We ran HSE06 on BaCd5 (P6/mmm, #191) and found that its average volume per atom is 27.0 Å3/atom.

We ran MS-B86bl on IrRhSr (Imma, #74) and found that its average volume per atom is 19.0 Å3/atom.

We ran AM05 on titanite-type CaO5Si2 and found that its average volume per atom is 10.1 Å3/atom. Experimentally, it has a volume of 10.00 Å³/atom (diffraction).

When Al3C4Nb3Si2 (P-3m1, #164) is calculated with r²SCAN+SOC, the average volume per atom is 12.4 Å3/atom.

When AgF5KORbTi (Imm2, #44) is calculated with PBEsol, the average volume per atom is 16.1 Å3/atom.

We ran HSE06 on A15 AuZr3 and found that its average volume per atom is 20.9 Å3/atom. In the lab, it shows a volume of 20.64 Å³/atom (diffraction).

When B4HfY (Pmmm, #47) is calculated with r²SCAN, the average volume per atom is 11.0 Å3/atom.

We ran PET-MAD-S 1.6 (machine-learned potential) on barium hexafluorostannate (Fm-3m, #225) (+0.8% biaxial strain in the (001) plane) and found that its average volume per atom is 24.3 Å3/atom.

When CuScSi (P6_3/mmc, #194) (-0.8% biaxial strain in the (0001) plane) is calculated with PBEsol, the average volume per atom is 15.3 Å3/atom.

When Ca3O9W2 (R-3m, #166) is calculated with PBEsol+D3(BJ), the average volume per atom is 11.6 Å3/atom.

We ran HISS on Y6Co4NiPd (I4/mmm) (+2.4% uniaxial strain along [100]) and found that its average volume per atom is 21.3 Å3/atom.

We ran HSE06 on WTaGeSi3 (Cm) and found that its average volume per atom is 14.3 Å3/atom.

We ran HSE06 on Mo2Nb2RhTa (I4mm, #107) (at 4 GPa) and found that its average volume per atom is 16.0 Å3/atom.

We ran BEEF-vdW on Mo3S6SnTe2 (P3m1, #156) and found that its average volume per atom is 22.3 Å3/atom.

When molybdenum diarsenide (Cmc2_1, #36) is calculated with PBEsol, the average volume per atom is 16.7 Å3/atom. As measured, MoAs2 (C2) has a volume of 16.77 Å³/atom (diffraction).

When β-cristobalite silicon dioxide (I-42d, #122) is calculated with OFR2, the average volume per atom is 14.5 Å3/atom. Experiment gives SiO2 (P3221) a volume of 12.56 Å³/atom (diffraction).